First-principles data

| Formula | Symmetry | Case | Functional | Remark | Result | experimental value |
|---|---|---|---|---|---|---|
| ZrBeB(112̄0) surface | P6̄m2 | 6.8 Å film | PBEsol | - | theoretical band gap 0.00 eV | - |
| cristobalite-type aluminium orthophosphate(100) surface | I4̄ | 10.2 Å film | MACE-MPA-0 (machine-learned potential) | - | surface energy 1.08 J/m2 | - |
| Pb₃GeSSe₂Te | - | atomically thin sheet | HSE06@PBE | doubtful | electron affinity 3.33 eV | - |
| caesium lead bromide(100) surface | I4/mcm | 4.2 Å film | PBE | - | ionization energy 5.90 eV | CsPbBr3 (Pnma): ionisation energy = 5.8 eV (film) |
| Al₂W₃TiC₂(112̄0) surface | P3m1 | 6.0 Å film | PBEsol | - | work function 4.04 eV | - |
| ordered Sc₀.₅In₀.₅N(110) surface | P4/mmm | 6.8 Å film | SevenNet-0 (machine-learned potential) | - | surface energy 0.85 J/m2 | - |
| AlAs | - | (001) film, about 8 Å thick, with Ga for the outermost Al | LDA | - | density of states within about 0.2 eV of the Fermi level 0.454 states/eV per atom | - |
| In₂AgNa₃ | Fd3̄m | - | PBEsol | - | density of states within about 0.4 eV of the Fermi level 0.338 states/eV per atom | - |
| calcium diiodide | Pnnm | - | r2SCAN | - | volume 41.9 Å³/atom | - |
| Ge₂BiSb₃Te₈ | Pm | atomically thin sheet, 1 layer | r2SCAN | doubtful | electron affinity 4.09 eV | - |
| dhcp cobalt metal | - | - | PBE | - | net moment 1.61 μB/atom | Co (fcc, Fm-3m): saturation moment per atom = 1.75 μB (0 K) |
| CdBrI | P3m1 | atomically thin sheet, 4 layers | PBE+D3(BJ) | doubtful | electron affinity 4.88 eV | - |
| ordered Al₀.₅Ga₀.₅As | Cm | point defect Hg_Ga (site 3 of 3), 1 in 9 | r²SCAN+rVV10 | doubtful | net spin moment of the cell 0.245 μB; largest spin moment on one atom 0.034 μB | - |
| MoHfC | P3m1 | - | PBE | - | bulk modulus 210 GPa | - |
| MnRh | Pm-3m | (110) surface, 10.6 Å film | SevenNet-0 (machine-learned potential) | - | surface energy 1.53 J/m2 | - |
| Si₃GeSn₂ | P3m1 | neutral point defect Siᵢ, 24-atom cell | PBE | - | density of states within about 0.4 eV of the Fermi level 0.189 states/eV per atom | - |
| HfSSe | P3m1 | atomically thin sheet, 4 layers | PBE+D3(BJ) | doubtful | electron affinity 5.15 eV | - |
| ordered Ge₀.₃Si₀.₇ | Cm | point defect Sb_Ge (site 1 of 3), 1 in 9 | rev-vdW-DF2 | - | substitution energy 1.14 eV | - |
| CoCu | P-6m2 | (11-20) surface, 4.9 Å film | PBEsol | - | work function 4.52 eV | - |
| SnGe₂SeTe₂ | P3m1 | neutral point defect Sn_Ge (6-fold site), 24-atom cell | HSE06 | - | theoretical widest gap near the Fermi level 0.443 eV; theoretical gap between filled and empty levels 0.443 eV | - |
| Al₃B₂P₂As₃ | R3m | point defect Si_P (next to 1 B), 1 in 6 | PBE | doubtful | net spin moment of the cell 0.197 μB; largest spin moment on one atom 0.023 μB | - |
| NiPtSi₂(110) surface | P4mm | 9.2 Å film | PBEsol | - | density of states within about 0.2 eV of the Fermi level 0.230 states/eV per atom | - |
| Ag₂Y(100) surface | I4/mmm | 3.6 Å film | LDA | - | density of states within about 0.2 eV of the Fermi level 0.879 states/eV per atom | - |
| zinc-blende InSb | F-43m | (110) surface, 11.7 Å film | LDA | doubtful: it includes the strain energy of another functional's geometry | surface energy 0.51 J/m2 | - |